formula, symmetry, system, theory, remark, result, lab value
KBaBi, P63/mmc, -, r2SCAN+rVV10, -, compression modulus 23 GPa, -
K3BaNb4O12, Im-3m, -, r2SCAN meta-GGA, -, root-mean-square band velocity at E_F 5.21 10⁵ m/s; unscreened plasma frequency along a 2.87 eV; plasma frequency for light polarized along b 2.87 eV; unscreened plasma frequency along c 2.87 eV, -
calcite lutetium borate, -, temperature: 300, HSE06 hybrid DFT, -, "κ_L,c (300 K, BTE, HSE06) 10.06 W/(m K)", -
Nd2BiO2, Cmce, (3 1 2) facet, r2SCAN+rVV10, perhaps lowered by a distortion, surface energy per unit area 0.9 J m⁻², -
Fe4CoAlSi4, R3m, (0001) facet, r2SCAN meta-GGA, -, surface energy per unit area 1.8 J m⁻², -
TmTa5B12, R-3m, -, anisotropic Eliashberg theory in r2SCAN, -, anisotropic Eliashberg T_c (r2SCAN) 4.7 K, -
Sn3Te2Se, Pnma, -, HSE06 hybrid DFT, -, calculated band gap E_g 0.7 eV, -
Ni2Si, Pnma, -, r2SCAN meta-GGA, -, volume per atom 11 Å³ per atom, volume 10.92 Å³/atom (diffraction)